DFT results

AlGa5P5As (Cm), at 1.5 GPa by GFN1-xTB (tight binding) -> volume per atom 23.0 Å^3/atom
beta-trisilicon tetranitride (P63/m), +1.6% uniaxial strain along [0001], other dimensions held by PBE -> harmonic average of the effective mass of holes over crystal directions 1.012 m_0, E_strained − E_unstrained 4.261 meV atom⁻¹, stress along the uniaxial loading direction (positive for tension) 8.022 GPa
NbHfSiGe (Pmmm) by rSCAN (remark: doubtful: it includes the strain energy of another functional's geometry) -> enthalpy of formation -0.35 eV/atom
bismuth trisulfide (Bi2S3) (R-3m), +1% uniaxial strain along [11-20] by PBE+D3(BJ) -> volume per atom 25.5 Å^3/atom [measured: unstrained Bi2S3 (Pnma): volume = 25.11 Å³/atom (diffraction)]
Au4NBr (P-43m) by PET-OMat-S (machine-learned potential) -> enthalpy of formation 0.49 eV/atom
Ir3Ru7 (P3m1) by PBEsol -> enthalpy of formation -0.03 eV/atom
SiSSe, two-dimensional crystal, on the lattice of GeSSe by PET-MAD-S 1.6 (machine-learned potential) -> lowest zone-centre optic mode frequency (negative when imaginary) 164.0 1/cm
CdZnSSe (P3m1) by Stillinger-Weber (force field) -> lowest zone-centre optic mode frequency (negative when imaginary) 93.69 1/cm
Co2CuAl2 (R-3m) by PBEsol -> computed bandgap energy 0.00 eV
manganese(II) telluride (MnTe) (P63/mmc) by PW91 (remark: not the ground state) -> magnetic moment 1.86 μ_B/atom
SnMgO2 (Imma), +0.5% uniaxial strain along [010] by PBE+D3(BJ) -> lattice parameter along the a axis 5.531 Å, lattice constant b 5.605 Å, lattice parameter c 8.480 Å, ρ 4.421 g cm⁻³, avg. NN distance rNN 2.061 Å, shortest center-to-vertex distance in the O coordination polyhedron 2.007 Å
La2NF2Br (P-6m2) by LDA -> enthalpy of formation -2.96 eV/atom
Mn6FeNi7 (P4/mmm), -3% biaxial strain in the (001) plane by SevenNet-0 (machine-learned potential) (remark: doubtful: it relaxed to a cell whose proportions differ from the given one's by over 8%) -> E_strained − E_unstrained 4.532 meV atom⁻¹, mean in-plane stress σ∥ (positive = tensile) -2.027 GPa
TiLiO2 (P4/mmm) by CHGNet 0.3.0 (machine-learned potential) -> G_VRH 54.33 GPa, Hill-averaged Young's modulus 145.4 GPa, elastic stiffness constant C11 165.0 GPa, elastic stiffness constant C12 119.3 GPa, elastic stiffness constant C13 112.9 GPa, elastic stiffness constant C33 421.2 GPa
Nb4Ta2HfN7 (Cm) by PET-MAD-S 1.6 (machine-learned potential) -> lowest zone-centre optic mode frequency (negative when imaginary) 88.32 1/cm
gallium orthoniobate (GaNbO4) (C2/m), +1.5% biaxial strain in the (010) plane by HSE06@PBE -> computed bandgap energy 5.59 eV